Simulation summary

1. Zn₆SSe₂Te₃ in P3m1: PET-OMat-S (machine-learned potential) formation energy per atom -0.6 eV/atom
2. Fe₂GeSi in P6̄m2: DFT (PBE) (remark: doubtful: it includes the strain energy of another functional's geometry) formation energy per atom -0.2 eV/atom
3. InGaAl2Se6 in Cm: DFT (PBEsol) formation energy per atom -0.6 eV/atom
4. Hf₂Ti₂VN₅ in Imm2: MACE-MPA-0 (machine-learned potential) formation energy per atom -1.6 eV/atom
5. AuIn₄ in Ccce: DFT (PBE) (remark: doubtful: it includes the strain energy of another functional's geometry) formation energy per atom -0.1 eV/atom
6. Ti₅Mo₂C₃N₄ in Imm2: PET-OMAD-S (machine-learned potential) formation energy per atom -1.2 eV/atom
7. HfVN₂ in P4/mmm: PW91 (remark: doubtful: it includes the strain energy of another functional's geometry) formation energy per atom -1.5 eV/atom
8. SnAsGe₂ in Pmm2: PET-OMat-S (machine-learned potential) formation energy per atom 0.2 eV/atom
9. h-GaTe: optB86b-vdW (remark: doubtful: it includes the strain energy of another functional's geometry) formation energy per atom -0.3 eV/atom; vs lab value: GaTe (C2/m): formation enthalpy = -0.40835 eV/atom (298 K, calorimetry)
10. LuNiC₂ in Amm2: DFT (PBE) formation energy per atom -0.4 eV/atom
11. MgZn₂O₃ in P3̄m1: DFT-LDA (remark: doubtful: it includes the strain energy of another functional's geometry) formation energy per atom -2.0 eV/atom
12. Sn₆SiC₅ in Cm: DFT (PBEsol) formation energy per atom 0.9 eV/atom
13. RuCoMnNi in Pmmm: DFT (PBE) formation energy per atom 0.1 eV/atom
14. YInO₃ in R32: MACE-MPA-0+D3(BJ) (machine-learned potential) formation energy per atom -2.8 eV/atom
15. CaCd₂S₃ in Cmmm: DFT (PBE) (remark: doubtful: it includes the strain energy of another functional's geometry) formation energy per atom -0.7 eV/atom
16. MnCoB₂ in I4̄m2: SevenNet-l3i5 (machine-learned potential) formation energy per atom -0.4 eV/atom
17. Al2AsSb in R3m: PET-OMat-S (machine-learned potential) formation energy per atom -0.3 eV/atom
18. Ce2InO2 in I4/mmm: DFT (PBEsol) formation energy per atom -2.4 eV/atom
19. Hf₂ZrCrC₄ in C2/m: DFT (PBE) formation energy per atom -0.6 eV/atom
20. Mn₃SeTe₂ in Imm2: SevenNet-0 (machine-learned potential) formation energy per atom -0.2 eV/atom
21. HfTiCoSi₂ in I4̄m2: SCAN (remark: doubtful: it includes the strain energy of another functional's geometry) formation energy per atom -0.5 eV/atom
22. SrMg2Tl in P4/mmm: DFT (PBEsol) formation energy per atom -0.1 eV/atom
23. Cs₂Sr₈Si₃S₅ in Fmm2: DFT (PBEsol) (remark: doubtful: it includes the strain energy of another functional's geometry) formation energy per atom -0.9 eV/atom
24. SnSiO₄ in C222₁: DFT (PBE) (remark: doubtful: it includes the strain energy of another functional's geometry) formation energy per atom -2.0 eV/atom
25. TlAl in Cmmm: DFT (PBEsol) formation energy per atom 0.3 eV/atom
26. FePI in Pmn2₁: SevenNet-0 (machine-learned potential) formation energy per atom -0.1 eV/atom
27. C14 TiMn₂: DFT-LDA formation energy per atom -0.3 eV/atom; vs lab value: formation enthalpy = -86.75 kJ/mol, or -0.2997 eV/atom (298 K, drop calorimetry)
28. Ge2SbBiTe5 in P3m1: PET-OMAD-S (machine-learned potential) (remark: doubtful: it includes the strain energy of another functional's geometry) formation energy per atom -0.1 eV/atom
29. Li₂GaAlO₄ in C222₁: SevenNet-0+D3(BJ) (machine-learned potential) formation energy per atom -2.5 eV/atom
30. In2Ga2NAs3 in Pm: SCAN (remark: doubtful: it includes the strain energy of another functional's geometry) formation energy per atom -0.1 eV/atom
31. SrMgS₂ in P4/mmm: DFT (PBEsol) formation energy per atom -1.7 eV/atom
32. TaZr₅C₄Si₂ in P3̄m1: DFT (PBE) (remark: doubtful: it includes the strain energy of another functional's geometry) formation energy per atom -0.9 eV/atom